Computed values

[Boltzmann equation in the hybrid HSE06] Ba₃Al₆Si₂O₁₆ (#1): share of the lattice thermal conductivity that is tunnelling between modes at 300 K by the Boltzmann equation in HSE06 = 27.66 %, ratio of the best direction's lattice thermal conductivity to the worst's at 300 K by the Boltzmann equation in HSE06 = 1.41, lattice thermal conductivity in its worst direction at 300 K by the Boltzmann equation in HSE06 = 1.46 W/(m K), mean width of the phonons, as a share of their frequency, at 300 K by the Boltzmann equation in HSE06 = 2.49 %, mean lattice thermal conductivity in HSE06 at 300 K = 1.73 W/(m K)
[Boltzmann equation in the hybrid HSE06] Ca₃Ta₂Nb₄O₁₂ (#25): share of the lattice thermal conductivity that is tunnelling between modes at 300 K by the Boltzmann equation in HSE06 = 1.36 %, ratio of the lattice thermal conductivity in HSE06 at 300 K in the best direction to that in the worst = 3.4, lattice thermal conductivity in HSE06 at 300 K in the worst direction = 8.64 W/(m K), mean width of the phonons, as a share of their frequency, in HSE06 at 300 K = 0.5 %, mean lattice thermal conductivity at 300 K by the Boltzmann equation in HSE06 = 21.61 W/(m K)
[Boltzmann equation in the hybrid HSE06] Be₂GeSiN₄ (#4): share of the lattice thermal conductivity that is tunnelling between modes at 300 K by the Boltzmann equation in HSE06 = 0.17 %, ratio of the best direction's lattice thermal conductivity to the worst's at 300 K by the Boltzmann equation in HSE06 = 1.13, lattice thermal conductivity in its worst direction at 300 K by the Boltzmann equation in HSE06 = 69.26 W/(m K), mean width of the phonons, as a share of their frequency, at 300 K by the Boltzmann equation in HSE06 = 0.20 %, mean lattice thermal conductivity in HSE06 at 300 K = 73.0 W/(m K)
[Boltzmann equation in the hybrid HSE06] Cs₂RbGaOS₂ (#14): share of the lattice thermal conductivity that is tunnelling between modes at 300 K by the Boltzmann equation in HSE06 = 42.60 %, ratio of the best direction's lattice thermal conductivity to the worst's at 300 K by the Boltzmann equation in HSE06 = 1.23, lattice thermal conductivity in its worst direction at 300 K by the Boltzmann equation in HSE06 = 0.29 W/(m K), mean width of the phonons, as a share of their frequency, at 300 K by the Boltzmann equation in HSE06 = 7.44 %, mean lattice thermal conductivity in HSE06 at 300 K = 0.33 W/(m K)
[Boltzmann equation in the hybrid HSE06] NiWO4 (P2/c): share of the lattice thermal conductivity that is tunnelling between modes at 300 K by the Boltzmann equation in HSE06 = 3.89 %, mean width of the phonons, as a share of their frequency, at 300 K by the Boltzmann equation in HSE06 = 1.76 %
[Boltzmann equation in the hybrid HSE06] Y₃CuO₆ (#2): share of the lattice thermal conductivity that is tunnelling between modes at 300 K by the Boltzmann equation in HSE06 = 7.00 %, ratio of the best direction's lattice thermal conductivity to the worst's at 300 K by the Boltzmann equation in HSE06 = 1.42, lattice thermal conductivity in its worst direction at 300 K by the Boltzmann equation in HSE06 = 5.09 W/(m K), mean width of the phonons, as a share of their frequency, at 300 K by the Boltzmann equation in HSE06 = 3.20 %, mean lattice thermal conductivity in HSE06 at 300 K = 6.2 W/(m K)
[Boltzmann equation in the hybrid HSE06] spinel zinc gallate: share of the lattice thermal conductivity that is tunnelling between modes at 300 K by the Boltzmann equation in HSE06 = 3.15 %, ratio of the best direction's lattice thermal conductivity to the worst's at 300 K by the Boltzmann equation in HSE06 = 1.00, lattice thermal conductivity in its worst direction at 300 K by the Boltzmann equation in HSE06 = 23.32 W/(m K), mean width of the phonons, as a share of their frequency, in HSE06 at 300 K = 1.6 %, mean lattice thermal conductivity in HSE06 at 300 K = 23.32 W/(m K) [experiment: thermal conductivity = 22.1 W/(m K) (single crystal, 295 K, laser flash diffusivity)]
[Boltzmann equation in the hybrid HSE06] monoclinic gallium oxide: share of the lattice thermal conductivity that is tunnelling between modes at 300 K by the Boltzmann equation in HSE06 = 2.02 %, ratio of the best direction's lattice thermal conductivity to the worst's at 300 K by the Boltzmann equation in HSE06 = 1.65, lattice thermal conductivity in HSE06 at 300 K in the worst direction = 12.6 W/(m K), mean width of the phonons, as a share of their frequency, at 300 K by the Boltzmann equation in HSE06 = 1.42 %, mean lattice thermal conductivity at 300 K by the Boltzmann equation in HSE06 = 16.35 W/(m K) [experiment: thermal conductivity = 0.2 W/(cm K) (β)]
[Boltzmann equation in the hybrid HSE06] Be₂BPN₄ (#82): share of the lattice thermal conductivity that is tunnelling between modes at 300 K by the Boltzmann equation in HSE06 = 0.03 %, ratio of the best direction's lattice thermal conductivity to the worst's at 300 K by the Boltzmann equation in HSE06 = 1.13, lattice thermal conductivity in its worst direction at 300 K by the Boltzmann equation in HSE06 = 269.62 W/(m K), mean width of the phonons, as a share of their frequency, at 300 K by the Boltzmann equation in HSE06 = 0.10 %, mean lattice thermal conductivity in HSE06 at 300 K = 281.1 W/(m K)
[Boltzmann equation in the hybrid HSE06] La₂O₂(O₂) (#12): share of the lattice thermal conductivity that is tunnelling between modes at 300 K by the Boltzmann equation in HSE06 = 2.42 %, ratio of the best direction's lattice thermal conductivity to the worst's at 300 K by the Boltzmann equation in HSE06 = 1.55, lattice thermal conductivity in its worst direction at 300 K by the Boltzmann equation in HSE06 = 5.93 W/(m K), mean width of the phonons, as a share of their frequency, at 300 K by the Boltzmann equation in HSE06 = 2.16 %, mean lattice thermal conductivity at 300 K by the Boltzmann equation in HSE06 = 7.89 W/(m K), mean lattice thermal conductivity in HSE06 at 300 K in grains of 20 nm = 3.4 W/(m K)
[Boltzmann equation in the hybrid HSE06] PtSiS (#61): share of the lattice thermal conductivity that is tunnelling between modes at 300 K by the Boltzmann equation in HSE06 = 0.38 %, ratio of the best direction's lattice thermal conductivity to the worst's at 300 K by the Boltzmann equation in HSE06 = 1.53, lattice thermal conductivity in its worst direction at 300 K by the Boltzmann equation in HSE06 = 22.98 W/(m K), mean width of the phonons, as a share of their frequency, at 300 K by the Boltzmann equation in HSE06 = 0.27 %, mean lattice thermal conductivity in HSE06 at 300 K = 30.5 W/(m K)
[Boltzmann equation in the hybrid HSE06] LiCo₄GaO₈ (#166): share of the lattice thermal conductivity that is tunnelling between modes at 300 K by the Boltzmann equation in HSE06 = 1.16 %, ratio of the best direction's lattice thermal conductivity to the worst's at 300 K by the Boltzmann equation in HSE06 = 1.04, lattice thermal conductivity in its worst direction at 300 K by the Boltzmann equation in HSE06 = 60.29 W/(m K), mean width of the phonons, as a share of their frequency, at 300 K by the Boltzmann equation in HSE06 = 0.30 %, mean lattice thermal conductivity in HSE06 at 300 K = 61.1 W/(m K)
[Boltzmann equation in the hybrid HSE06] hafnium germanate (#88): share of the lattice thermal conductivity that is tunnelling between modes at 300 K by the Boltzmann equation in HSE06 = 3.01 %, ratio of the best direction's lattice thermal conductivity to the worst's at 300 K by the Boltzmann equation in HSE06 = 1.43, lattice thermal conductivity in its worst direction at 300 K by the Boltzmann equation in HSE06 = 9.59 W/(m K), mean width of the phonons, as a share of their frequency, at 300 K by the Boltzmann equation in HSE06 = 1.09 %, mean lattice thermal conductivity in HSE06 at 300 K = 12.4 W/(m K)
[Boltzmann equation in the hybrid HSE06] Li₅NbO₅ (#12): share of the lattice thermal conductivity that is tunnelling between modes at 300 K by the Boltzmann equation in HSE06 = 23.32 %, ratio of the best direction's lattice thermal conductivity to the worst's at 300 K by the Boltzmann equation in HSE06 = 2.32, lattice thermal conductivity in its worst direction at 300 K by the Boltzmann equation in HSE06 = 2.31 W/(m K), mean width of the phonons, as a share of their frequency, at 300 K by the Boltzmann equation in HSE06 = 6.71 %, mean lattice thermal conductivity at 300 K by the Boltzmann equation in HSE06 = 3.41 W/(m K), mean lattice thermal conductivity in HSE06 at 300 K in grains of 20 nm = 2.5 W/(m K)
[Boltzmann equation in the hybrid HSE06] Tl2Sr2O5 (Cmc21): share of the lattice thermal conductivity that is tunnelling between modes at 300 K by the Boltzmann equation in HSE06 = 24.22 %, ratio of the lattice thermal conductivity in HSE06 at 300 K in the best direction to that in the worst = 1.6, lattice thermal conductivity in HSE06 at 300 K in the worst direction = 1.36 W/(m K), mean width of the phonons, as a share of their frequency, in HSE06 at 300 K = 6.2 %, mean lattice thermal conductivity at 300 K by the Boltzmann equation in HSE06 = 1.66 W/(m K)
[Boltzmann equation in the hybrid HSE06] FeSn2SbO8 (P2): share of the lattice thermal conductivity that is tunnelling between modes at 300 K by the Boltzmann equation in HSE06 = 1.44 %, mean width of the phonons, as a share of their frequency, at 300 K by the Boltzmann equation in HSE06 = 0.92 %